Computed values

* Cs2ReFBr5 [I4mm]: PBEsol (remark: not the ground state) E_f -1.39 eV per atom
* Cu3Sn2Bi [P63/mmc], Sb_Sn, 1 in 12: r2SCAN a 4.226 Å, cell parameter along the c axis 15.22 Å, average nearest-neighbor distance at the 6-coordinate dopant site 2.722 Å, ΔV/V (per-atom volumes) 0.256 %
* La3ScZn4 [P4/mmm]: r2SCAN a 3.537 Å, cell parameter along the c axis 15.45 Å
* Ca10H10BrCl19 [P1]: LDA calculated largest energy gap near the Fermi level 5.412 eV, calculated HOMO-LUMO energy gap ΔE_HL 5.412 eV
* CoCuAl [P21/m], (100) facet, 11.5 Å film: LDA calculated VBM–CBM gap 0.00 eV
* Y2FeC2 [C2/m], (001) facet, 16.9 Å film: PBEsol surface formation energy 2.05 J m⁻²
* Ag2HgGeSTe3 [Cm], Cl substituting for S, 1 in 4: r2SCAN a 9.041 Å, b lattice parameter 9.010 Å, cell parameter along the c axis 7.469 Å, average nearest-neighbor distance at the 3-coordinate dopant site 2.717 Å, ΔV/V (per-atom volumes) 2.790 %
* TiAl5 [C2/m]: PBEsol E_f -0.15 eV per atom
* Mn2CoZn [P4mm]: v2-sregTM DOS within ~0.2 eV of E_F 0.824 states/eV per atom, Fermi-surface average of v_F 1.625 10⁵ m/s, electron spin polarization in an energy window around E_F 19.14 %, largest single-site spin moment (m_max) 2.564 μ_B
* Sr8PtBi5 [I-4], neutral Va_Sr (9-fold site), 28-atom cell: r2SCAN DOS within ~0.4 eV of E_F 0.247 states/eV per atom
* Ag4Al7 [C2/m], (001) surface, 13.1 Å film: PBEsol surface formation energy 1.17 J m⁻²
* Ti3VC2N2 [C2/m], (010) facet, 6.0 Å film: mBEEF (remark: doubtful: it includes the strain energy of another functional's geometry) surface formation energy 2.88 J m⁻²
* vanadium ditelluride (VTe2) [P-3m1], Sn_V, 1 in 9: HSE06 DOS within ~0.4 eV of E_F 0.357 states/eV per atom, electron spin polarization in an energy window around E_F 17.35 %, total spin magnetic moment of the cell 11.24 μ_B, largest single-site spin moment (m_max) 2.022 μ_B
* Hf2TaIr [P4/mmm]: MS-B86bl DOS within ~0.4 eV of E_F 0.843 states/eV per atom
* Ca2Au2Al, (100)-oriented film, about 15 Å thick (on the ordered crystal's own axes), with Ag for the outermost Au: PBEsol electron work function 2.91 eV
* BaMg2 [P63/mmc], La_Ba, 1 in 12: HSE06 DOS within ~0.4 eV of E_F 0.684 states/eV per atom
* Li3AlGa2O6 [C2/m], Zn substituting for Li (site 2 of 2), 1 in 12: HSE06 (remark: doubtful: it includes the strain energy of another functional's geometry) substitution energy E_sub 5.20 eV
* Li6S2Se [I4/mmm], (101) facet, 15.8 Å film: r2SCAN ionisation energy 5.31 eV
* In8P3As5 [R3m], neutral O_i, 48-atom cell, from the pure elements: mBEEF (remark: doubtful: it includes the strain energy of another functional's geometry) ΔE_f -1.78 eV
* Sc2Ag3 [I4/mmm]: HISS DOS within ~0.4 eV of E_F 0.448 states/eV per atom
* HfTiFeIr [F-43m], (110) facet, 8.8 Å film: MS-PBEl (remark: doubtful: it includes the strain energy of another functional's geometry) surface formation energy 2.15 J m⁻²
* InGaSn2 [P4/mmm], Cd_Ga, 1 in 8: PBEsol (remark: doubtful: the cells may differ in a second way, such as a distortion that only some of them made, so their differences needn't come from the stated change) DOS within ~0.4 eV of E_F 0.470 states/eV per atom
* Co4Pt5Zn [P4/mmm]: r2SCAN net spin moment 0.99 μB/atom
* Si2CGe [Fmm2], (100) facet, 7.0 Å film: PBEsol surface formation energy 1.16 J m⁻²
* lead selenide (PbSe) [P63/mmc]: PET-OMat-S (machine-learned potential) volume 30.1 Å^3/atom; vs observed: PbSe (Fm-3m): volume 28.45 Å³/atom (120 K, diffraction)
* Ru2Co [P-3m1]: r2SCAN net spin moment 0.77 μB/atom
* BaFeRhP2 [I-4m2], neutral Va_Ba, 25-atom cell, from the pure elements: PBEsol ΔE_f 2.74 eV
* CdZnSnPbAs4 [I-4]: revPBE0 calculated VBM–CBM gap 0.45 eV
* TaVN [P3m1], (11-20) facet, 4.5 Å film: r2SCAN mean nearest-neighbour distance 1.974 Å, slab thickness d between the centres of the outermost atoms 3.011 Å, min. internuclear distance 1.910 Å
* Cs2RbCrF6 [Fm-3m]: r2SCAN+rVV10 E_f -3.20 eV per atom
* ScRhCu2 [I4/mmm], (100) surface, 5.5 Å film: LDA DOS within ~0.2 eV of E_F 0.700 states/eV per atom
* RhPd3Ge4 [Pm], neutral Pd_i, 32-atom cell, from the pure elements: PBEsol ΔE_f 1.01 eV